DFT results

Within PET-MAD-S 1.6 (machine-learned potential), HfTiGe (P-62m) ([11-20] axis strained uniaxially by -1%) is found to have an atomic volume of 17.6 Å³/atom.
Within r²SCAN, Cd5Be2S6Se (R3m) is found to have an atomic volume of 22.6 Å³/atom.
Within PBEsol, Hg3S2Te (Cc) (P1-type ordering) (remark: doubtful: it relaxed to a cell whose proportions differ from the given one's by over 8%) is found to have an atomic volume of 28.3 Å³/atom.
Within r2SCAN+D3(BJ), C11H13ClN2O (P-1) is found to have an atomic volume of 9.4 Å³/atom. In the lab, it shows a volume of 9.93 Å³/atom (296 K, diffraction).
Within r²SCAN, Mg3Hg4Se7 (R3m) (R3m atomic arrangement with 29% mixed pairs) is found to have an atomic volume of 28.1 Å³/atom.
Within SevenNet-0 (machine-learned potential), NiO (Fm-3m) (-0.8% biaxial strain in the (001) plane) (remark: not the ground state) is found to have an atomic volume of 9.3 Å³/atom. In experiments on unstrained NiO (Fm-3m), the volume is 9.11 Å³/atom (diffraction).
Within r²SCAN, Heusler TaCo2Al ((001) plane strained biaxially by -0.5%) is found to have an atomic volume of 12.9 Å³/atom.
Within HSE06, chalcopyrite CuGaSe2 (I-42d) (-1.6% biaxial strain in the (110) plane) is found to have an atomic volume of 21.7 Å³/atom. When unstrained CuGaSe2 (I-42d) is measured, the volume is 21.76 Å³/atom (293 K, diffraction).
Within PBEsol, TiNbGe2Si2 (C2) (-0.8% uniaxial strain along [010]) is found to have an atomic volume of 14.8 Å³/atom.
HfNbCPb (P-3m1) was studied in PET-OMAD-S (machine-learned potential), where its atomic volume equals 16.9 Å³/atom.
Co3PtNi2 (I4_1/amd) ((001) plane strained biaxially by +1.2%) was studied in PET-OMat-S (machine-learned potential), where its atomic volume equals 11.8 Å³/atom.
Within MACE-MPA-0 (machine-learned potential), Ga2B2P3Sb (R3m) ((0001) plane strained biaxially by +3%) is found to have an atomic volume of 18.7 Å³/atom.
Within PBEsol, Fe2Pd3Ni3 (Pmmm) (-1% biaxial strain in the (001) plane) is found to have an atomic volume of 12.3 Å³/atom.
Cu2InO4 (I41/a) was studied in r²SCAN, where its atomic volume equals 10.3 Å³/atom.
Within r²SCAN, Sr3SnTe4 (Pmm2) (+1% uniaxial strain along [001]) is found to have an atomic volume of 37.1 Å³/atom.
Co2Pd2Ni3 (Cm) was studied in EAM (force field), where its atomic volume equals 12.3 Å³/atom.
Al2TeO6 (P-31m) was studied in PET-OMat-S+D3(BJ) (machine-learned potential), where its atomic volume equals 9.4 Å³/atom.
SrO2 (Pnma) (+0.5% biaxial strain in the (010) plane) was studied in PET-OMat-S (machine-learned potential), where its atomic volume equals 17.9 Å³/atom. Experiment gives unstrained SrO2 (I4/mmm) a volume of 13.76 Å³/atom (diffraction).
Within PBEsol, Ba3NbFe2S9 (P-3m1) (pressurized to 2 GPa) is found to have an atomic volume of 20.2 Å³/atom.
Within LDA, SnTe3 (Cmcm) (remark: doubtful: it relaxed to a cell whose proportions differ from the given one's by over 8%) is found to have an atomic volume of 30.4 Å³/atom.
K2AgF3 (P-3m1) was studied in PBEsol0, where its atomic volume equals 16.9 Å³/atom.
Within HSE06, RbGaAsH (P6_3mc) is found to have an atomic volume of 23.2 Å³/atom.
Within OFR2, Ba2SrScO6 (Fm-3m) (pressurized to 4 GPa) is found to have an atomic volume of 15.8 Å³/atom.
Within PBEsol, La3NiN3 (P4/mmm) is found to have an atomic volume of 17.0 Å³/atom.